Computed values

orthorhombic Mo3Al5 (space group #42), on the lattice of Ti3Al5 by HSEsol → density of electronic states g(E) within roughly 0.2 eV on either side of the Fermi level 0.307 states/eV per atom
tetragonal Sr2YAgF8 (space group #139) by r2SCAN+D3(BJ)-ATM → me* 0.60 m_e
cubic ZrIrCuIn (space group #216) by r2SCAN → lowest zone-center optical phonon frequency (negative if imaginary) 86.03 cm-1
orthorhombic MnAlF5 (space group #71), +2.4% biaxial strain in the (100) plane, other dimensions held by PBEsol (remark: without LO-TO splitting) → ω_max(Γ) 655 cm-1
delafossite CuAlO2 (space group R-3m) by r2SCAN (remark: without LO-TO splitting) → ω_max(Γ) 777 cm-1; vs observed: highest zone-centre phonon = 767 cm⁻¹ (delafossite, powder, Raman spectroscopy)
rhombohedral SbInO3 (space group #161) by PBEsol (remark: without LO-TO splitting) → ω_max(Γ) 654 cm-1
tetragonal SrMgAl3 (space group #119) by BEEF-vdW → mean atomic volume 24 A^3/atom
hexagonal ZrNi2In3 (space group #191) by r2SCAN → E_form -0.1 eV atom⁻¹